Calculated properties

Within r²SCAN+D3(BJ), ordered GaSe$_{0.625}$S$_{0.375}$ [P3m1, #156] ((0001) biaxial strain, ε = +1%) is found to have a volume per atom of 23.7 A^3/atom. Within rev-vdW-DF2, Nb$_3$Se$_2$ [I4/mmm, #139] is found to have a volume per atom of 19.5 A^3/atom. IrMn$_7$ [Fm$\bar{3}$m, #225] was studied in MACE-MPA-0 (machine-learned potential), where its volume per atom equals 11.8 A^3/atom. Pt$_2$Si$_3$ [P6$_3$/mmc, #194] (under uniaxial strain of -0.5% in the [11$\bar{2}$0] direction) was studied in PBEsol, where its volume per atom equals 15.8 A^3/atom. Within SevenNet-0 (machine-learned potential), Co$_4$Cu$_5$ [I4/mmm, #139] is found to have a volume per atom of 11.3 A^3/atom. Within r2SCAN, wurtzite ZnS is found to have a volume per atom of 19.6 A^3/atom. Experimentally, it has a volume of 19.81 Å³/atom (diffraction). Sr2Ga2Bi [Cmmm] (+2% biaxial strain in the (001) plane) was studied in HSE06, where its volume per atom equals 30.2 A^3/atom. Within PBEsol, Ba3NaTa4Ir4 [I4mm] is found to have a volume per atom of 25.5 A^3/atom. Ga$_6$NP$_4$As [P3m1, #156] (P = 5 GPa) was studied in optPBE-vdW, where its volume per atom equals 18.9 A^3/atom. L10 NiPt was studied in MEAM (force field), where its volume per atom equals 13.0 A^3/atom. Within r2SCAN, GaCdBi$_2$ [Fm$\bar{3}$m, #225] is found to have a volume per atom of 26.5 A^3/atom. Within PBEsol, Ga7P3As4 [R3m] is found to have a volume per atom of 21.5 A^3/atom.